Simulation summary

PdNi<sub>6</sub>AuIn<sub>4</sub> in Pmm2, No. 25, +0.8% biaxial strain in the (001) plane by GGA-PBE → longest distance from Pd to its first shell of neighbours 2.617 Å, strain normal to the (001) plane -0.721 %
Ir8GeSi7 in Cm by MACE-MPA-0 (machine-learned potential) → bulk modulus 193 GPa
RuPt in R-3m, +1% biaxial strain in the (0001) plane by AM05 → density of states within about 0.2 eV of the Fermi level 1.352 states/eV per atom, mean Fermi velocity 4.554 10⁵ m/s, energy relative to the unstrained cell 5.413 meV/atom, mean in-plane stress, positive in tension 6.300 GPa
cubic BaZrO3 in Pm-3m, started as R3m by GGA-PBE → volume 15.2 Å³/atom [experimental value: volume 14.73 Å³/atom (diffraction)]